Computed values

Within MS2, YSeCl (Pmmn, orthorhombic) is found to have a calculated band gap of 2.63 eV.

Yb3InC (Pm-3m, cubic) (uniaxial strain ∥ [111]: -1.5%) was studied in DFT-r2SCAN, where its E_strained − E_unstrained equals 1.035 meV atom⁻¹.

Within DFT-r2SCAN, SrSnS3 (Cmcm, orthorhombic) is found to have a calculated band gap of 0.60 eV.

Ag2CdSnSe2Te2 (Aem2, orthorhombic) was studied in PET-OMat-S (machine-learned potential), where its transverse sound velocity v_t of the polycrystalline aggregate equals 1.397 km/s and its elastic-constant Debye temperature T_D equals 147.5 K.

Within MACE-MPA-0 (machine-learned potential), Sr4Pd3Au5Sn2Ge6 (Fmm2, orthorhombic) is found to have a V/N of 22.4 A^3/atom.

LuSc3O6 (R-3, rhombohedral) was studied in DFT-PBEsol, where its E_f equals -3.55 eV per atom.

Na2OsCl6 (R-3, rhombohedral) was studied in r2SCAN+rVV10 (remark: doubtful), where its lattice parameter c equals 16.42 Å.

Ca2LaPt2PdPb3 (Amm2, orthorhombic) was studied in DFT-HSE06, where its average DOS within approximately ±0.2 eV of the Fermi level equals 0.467 states/eV per atom.

KGaSnS4 (I-4, tetragonal) was studied in SCAN, where its E_f equals -0.87 eV per atom.

TiC (P6_3/mmc, hexagonal) (at 2 GPa) was studied in rMS-RPBEl, where its V/N equals 10.8 A^3/atom. When TiC (Fm-3m) at ambient pressure is measured, the volume is 10.13 Å³/atom (diffraction).

C10H4N4S4 (P2_1/c, monoclinic) (at 2 GPa) was studied in HSE06+D3, where its unit-cell parameter a equals 5.595 Å, its b-axis length equals 5.727 Å, its lattice parameter c equals 16.55 Å, its theoretical density equals 1.968 g/cm^3, its nearest-neighbor distance averaged over all atoms equals 1.301 Å and its d_min(C–first shell) equals 1.077 Å. In the lab, C10H4N4S4 (P21/c) shows a = 5.814, b = 5.81, c = 17.366 Å (single crystal, 291 K, single-crystal X-ray diffraction, on the paper's own axes).

RhCu2Al4 (Cmmm, orthorhombic) was studied in MS2, where its calculated band gap equals 0.00 eV.